First-principles data

formula & symmetry & case & method & remark & result & experiment \\
\hline
MnS2 & Pa-3 & - & r2SCAN & - & D$_{calc}$ 4.691 g/cm³; average nearest-neighbour interatomic distance 2.243 Å; lattice constant a 5.524 Å; average distance from the Mn site to its 6 nearest neighbors 2.308 Å & MnS2 (hauerite, Pa-3): density = 3.47 g/cm³ (natural mineral, specific gravity, 2.62% Fe) \\
SiSn & R3m & ε$_{biax}$ = -1.5% in the (0001) plane & GFN1-xTB (tight binding) & - & strain energy E$_s$ 3.684 meV/atom; mean in-plane stress σ$_∥$ (positive = tensile) -1.405 GPa & - \\
ordered Cs$_{0.5}$Na$_{0.5}$Cl & Cmcm & - & PBE & - & D$_{calc}$ 2.909 g/cm³; average nearest-neighbour interatomic distance 2.953 Å; lattice constant a 4.433 Å; cell length b 20.52 Å; lattice parameter c 5.693 Å; average distance from the Na site to its 5 nearest neighbors 2.790 Å & - \\
WTaGe$_2$Si$_2$ & C2/m & - & PET-MAD-S 1.6 (machine-learned potential) & - & bulk elastic modulus 166 GPa & - \\
GaB$_2$N$_2$As & P3m1 & at 7.5 GPa & PBEsol & - & theoretical VBM–CBM gap 0.0 eV & - \\
SnBa$_3$O$_4$ & - & 2D sheet, uniaxially strained by +2% along a shortest lattice vector, transverse dimensions unchanged & PW91 & doubtful & electron affinity (EA) 2.5 eV & - \\
InIr$_4$Fe$_3$ & Pmmm & - & PBEsol & - & volume per atom 14 Å³ per atom & - \\
ScBP$_2$ & Cm & - & PBE & - & volume per atom 16 Å³ per atom & - \\
Li5PS4Cl2 & Amm2 & -1% biaxial strain in the (001) plane & r2SCAN & - & average electron effective mass 1.16 m0 & - \\
lanthanum aluminum oxide & P6$_3$/mmc & - & PBEsol & - & ⟨ε$_∞$⟩ 4.085; mean long-wavelength refractive index 2.021; birefringence (n$_e$ − n$_o$) -0.050 & LaAlO3 (perovskite, R-3c): electronic permittivity = 4.51 (single crystal, FTIR reflectivity with factorized TO-LO fit); LaAlO3 (phase not stated): refractive index = 4.98 (at 299792 nm, at 1 THz) \\
RuAuAg2 & Pmm2 & - & PBEsol & - & heat of formation 0.4 eV atom⁻¹ & - \\
AlAuF$_4$ & Cmmm & - & PBE+D3(BJ) & - & average electron effective mass 0.78 m0 & - \\
YNi2B2C & I4/mmm & - & PBE & - & N(E) within ~0.2 eV of E$_F$ 0.502 states/eV per atom & - \\
Cu2Ga3Al3 & P-4m2 & - & PBEsol & - & volume per atom 15 Å³ per atom & - \\
CSi$_2$ & P$\bar{3}$m1 & - & GFN1-xTB (tight binding) & doubtful: it relaxed to a cell whose proportions differ from the given one's by over 8% & volume per atom 15 Å³ per atom & - \\
zinc monoselenide & P4$_2$/mnm & - & WC & - & volume per atom 24 Å³ per atom & ZnSe (F-43m): volume = 22.55 Å³/atom (diffraction) \\
Co3Cu & P-6m2 & - & PET-OMat-S (machine-learned potential) & - & elastic tensor component C$_{44}$ 60.31 GPa; VRH Poisson's ratio 0.307; polycrystalline P-wave velocity 5.507 km s⁻¹; speed of sound (shear waves, polycrystal) 2.907 km s⁻¹; Debye temperature from elastic wave velocities 434.2 K & - \\
calcium fluoride hydride & F$\bar{4}$3m & - & HSE06@PBE & - & theoretical VBM–CBM gap 6.3 eV & - \\
Rh$_6$ScC$_2$S$_2$ & Pm & ε$_{biax}$ = +2% in the (100) plane & PET-OMat-S (machine-learned potential) & - & strain energy E$_s$ 5.207 meV/atom; mean in-plane stress σ$_∥$ (positive = tensile) 3.062 GPa & - \\
AuCuCd4Sn4 & C2 & - & rSCAN & - & N(E) within ~0.2 eV of E$_F$ 0.433 states/eV per atom & - \\
InGaS2 & - & sheet & r2SCAN+SOC & doubtful & electron affinity (EA) 4.1 eV & - \\
HfZr3Nb2N6 & P3m1 & -1% biaxial strain in the (0001) plane & PBEsol & doubtful & strain energy E$_s$ 3.571 meV/atom & - \\
Ga$_2$VLi$_3$As$_3$ & C2/c & - & PBE & - & total magnetic moment per atom 0.3 μB per atom & - \\
InTi & P4/mmm & - & PET-OMAD-S (machine-learned potential) & without LO-TO splitting & ω$_{max}$(Γ) 229 cm-1 & - \\